Simulation summary

compound & space group & case & observed & functional & remark & top zone-centre optical mode [cm^-1] \\
\hline
AlB2-type HfB$_2$ & - & - & - & DFT-r2SCAN & without LO-TO splitting & 816 \\
C5 Si4 Sn1 & P3m1, #156 & (0001)-plane biaxial strain: -3.6%, cell clamped out of plane & - & GFN1-xTB (tight binding) & without LO-TO splitting & 938 \\
O2 Ti1 & P3$_2$21, #154 & - & O2 Ti1 (P42/mnm): highest zone-centre phonon = 828 cm⁻¹ (300 K, polarised Raman) & DFT-PBE & without LO-TO splitting & 953 \\
HfNbN2 & P-6m2 & -1% uniaxial strain along [11-20] & - & DFT-PBEsol & without LO-TO splitting & 650 \\
Hf1 O2 & P4$_2$/nmc, #137 & - & Hf1 O2 (P21/c): highest zone-centre phonon = 773 cm⁻¹ (Raman scattering) & DFT-PBE & without LO-TO splitting & 658 \\
GeSc2Se2Te2 & I-4m2 & - & - & PET-MAD-S 1.6 (machine-learned potential) & without LO-TO splitting & 212 \\
C1 Ti1 W1 & P3m1, #156 & - & - & PET-MAD-S 1.6 (machine-learned potential) & without LO-TO splitting & 667 \\
Bi1 Cs2 F6 Rb1 & Fm-3m, #225 & - & - & DFT-PBEsol & doubtful; without LO-TO splitting & 455 \\
Ga4N & Pm-3m & - & - & DFT-r2SCAN & without LO-TO splitting & 248 \\
Au1 Ga1 S1 Te1 & R3m, #160 & - & - & PET-OMAD-S (machine-learned potential) & without LO-TO splitting & 361 \\
zinc-blende AlP & F-43m & -1.5% uniaxial strain along [001] & unstrained AlP (zincblende, F-43m): zone-centre TO phonon = 54.5 meV & DFT-PBE & without LO-TO splitting & 430 \\
normal spinel Mg$_2$SnO$_4$ & - & - & - & DFT-r2SCAN & without LO-TO splitting & 729 \\
cassiterite (SnO$_2$) & - & [001] axis strained uniaxially by -2% & unstrained SnO2 (rutile, P42/mnm): highest zone-centre phonon = 782 cm⁻¹ (single crystal, B2g) & PET-OMat-S (machine-learned potential) & without LO-TO splitting & 710 \\
ZnSiN2 & R3m & -1.2% biaxial strain in the (0001) plane & - & DFT-PBEsol & without LO-TO splitting & 1014 \\
Ag1 Pt2 Zn1 & Pmmm, #47 & +2% isotropic strain within the (100) plane & - & PET-MAD-S 1.6 (machine-learned potential) & without LO-TO splitting & 180 \\
wurtzite AlN & P63mc & - & AlN (F-43m): highest zone-centre phonon = 646 cm⁻¹ (film, infrared spectroscopic ellipsometry) & PBE+D3(BJ) & without LO-TO splitting & 723 \\
As1 Br1 Zn2 & R3m, #160 & sheared by +1.5% between the [0001] and [1-100] axes & - & DFT (LDA) & without LO-TO splitting & 269 \\
TaNbCo6 & P4/mmm & - & - & MACE-MPA-0 (machine-learned potential) & without LO-TO splitting & 240 \\
Al4 As3 P1 & P-4m2, #115 & - & - & PET-MAD-S 1.6 (machine-learned potential) & without LO-TO splitting & 437 \\
Ge1 Ti1 & F-43m, #216 & - & - & DFT-PBE & without LO-TO splitting & 244 \\
Au1 B1 O2 & P3m1, #156 & - & - & SevenNet-0 (machine-learned potential) & without LO-TO splitting & 1616 \\
Ge2 In1 O6 Ta1 & P4/mmm, #123 & - & - & MACE-MPA-0 (machine-learned potential) & without LO-TO splitting & 773 \\
Ga1 In1 Se1 Te1 & P-6m2, #187 & - & - & PBE+D3 & without LO-TO splitting & 300 \\
rock-salt TiC & Fm-3m, #225 & at 9 GPa & - & DFT-PBEsol & without LO-TO splitting & 573 \\
cubic K$_3$Sb & Fm-3m, #225 & at 2 GPa & - & DFT-PBE & without LO-TO splitting & 128 \\
B2 Mg1 O6 Zr1 & R-3, #148 & with the lattice vectors of MgB$_2$TiO$_6$ & - & DFT-PBEsol & without LO-TO splitting & 1279 \\
Al2 O6 Sc1 Y1 & R32, #155 & - & - & MACE-MPA-0 (machine-learned potential) & without LO-TO splitting & 749 \\
Ga3Li & Pm-3m & -0.8% biaxial strain in the (111) plane & - & DFT-PBE & without LO-TO splitting & 305 \\
Li1 Sb2 & Pa-3, #205 & - & - & PET-OMAD-S (machine-learned potential) & without LO-TO splitting & 425 \\
Nb2RuC & P63/mmc & - & - & PET-OMat-S (machine-learned potential) & without LO-TO splitting & 624 \\
beta-NiMn & - & -1% isotropic strain within the (001) plane & - & PET-OMat-S (machine-learned potential) & without LO-TO splitting & 246 \\
Ag1 Au1 Ba2 Bi2 & P-6m2, #187 & - & - & PET-OMat-S (machine-learned potential) & without LO-TO splitting & 117 \\